DFT results

* ordered In0.2Al0.8P0.8Sb0.2 (R3m), +3% strain along [11-20], no Poisson relaxation: HSE computed minimum direct band gap 1.240 eV
* AuSrSi (P63/mmc): HISS cell volume per atom 25 Å³ per atom
* ordered CaZn0.5Cd1.5GaAl (C2), shear strain of +0.75% between the [001] and [010] directions: r²SCAN (remark: without LO-TO splitting) top zone-centre optical mode 264 cm-1
* In2GaAlSe4 (C2), +1.5% biaxial strain in the (001) plane: LDA cell volume per atom 26 Å³ per atom
* Sc4Ba3O9 (R-3m): SevenNet-0 (machine-learned potential) Hill shear modulus 60.96 GPa, E_Hill 156.2 GPa, elastic stiffness c11 223.5 GPa, elastic stiffness c12 77.91 GPa, elastic stiffness c13 54.56 GPa, elastic stiffness c33 249.6 GPa
* ordered TiSe1.25Te0.75 (P3m1): BEEF-vdW cell volume per atom 26 Å³ per atom
* ordered Cu2Sn0.5Ge0.5S3 (Cm): HSE12 computed energy gap 1.1 eV
* rock-salt AlN, ε_biax = -1.5% in the (111) plane: PET-OMAD-S+D3(BJ) (machine-learned potential) E(ε) − E(0) 8.746 meV per atom, average in-plane stress (tensile positive) -11.82 GPa
* Pd2Ni4ZnCd5 (I4/mmm): rev-vdW-DF2 D(E) averaged from about 0.4 eV below to about 0.4 eV above E_F 0.432 states/eV per atom
* Al3Pt (R-3m): RPA@PBEsol (remark: doubtful: it includes the strain energy of another functional's geometry) formation energy -0.4 eV atom⁻¹
* V2Ni (Fmmm), +2% biaxial strain in the (010) plane: LDA D(E) averaged from about 0.2 eV below to about 0.2 eV above E_F 1.037 states/eV per atom, average Fermi velocity 3.260 10⁵ m/s, E(ε) − E(0) 9.212 meV per atom, average in-plane stress (tensile positive) 5.816 GPa
* Ba4H4AtCl3 (I4mm): HSE computed energy gap 4.3 eV
* CuLiS (F-43m): GGA-PBEsol formation energy -0.8 eV atom⁻¹
* Se4O9 (R-3): rVV10 cell volume per atom 13 Å³ per atom
* Sn3HfSSe7 (P3m1): rVV10 harmonic mean of the directional hole effective masses 0.561 m0, Hill shear modulus 18.52 GPa, E_Hill 47.16 GPa, elastic stiffness c11 100.0 GPa, elastic stiffness c12 27.41 GPa
* ZrHf3CN3 (Pm-3m): PET-OMat-S (machine-learned potential) formation energy -1.6 eV atom⁻¹
* Zn2SiO4 (Cmc21): r²SCAN formation energy -2.0 eV atom⁻¹ [measured: Zn2SiO4 (trigonal, R-3): formation enthalpy = -1642 kJ/mol, or -2.431 eV/atom]
* CoCu2SiS4 (Pc): HSE12s (remark: not the ground state) magnetization M 0.4 Bohr magnetons per atom
* TaVIr2O8 (Immm), +1% biaxial strain in the (001) plane: AM05 magnetization M 0.1 Bohr magnetons per atom
* Sn3Se4Te2 (P-3m1), +1.6% uniaxial deformation along [11-20]: r2SCAN+D3(BJ) unit cell dimension a 3.922 Å, cell length c 19.01 Å, ρ 6.021 g cm⁻³, mean NN distance 2.770 Å, minimum first-shell coordination distance d_min of Sn 2.727 Å, distance from tin to the furthest atom in its first coordination sphere 2.906 Å
* L-Mg2NF, ε_biax = +2% in the (110) plane: PET-OMat-S (machine-learned potential) cell volume per atom 12 Å³ per atom [measured: unstrained Mg2NF (I41/amd): volume = 11.00 Å³/atom (diffraction)]
* Cu2GaBS4 (I-4), +4.5% uniaxial strain along [100]: LC-ωPBE (remark: without LO-TO splitting) top zone-centre optical mode 701 cm-1
* BaS2 (I4/mcm), ε_biax = +1% in the (001) plane: PET-OMAD-S (machine-learned potential) E(ε) − E(0) 1.335 meV per atom, average in-plane stress (tensile positive) 0.798 GPa
* ZnNaAsO4 (I-4), +1% uniaxial deformation along [100]: r²SCAN (remark: without LO-TO splitting) top zone-centre optical mode 838 cm-1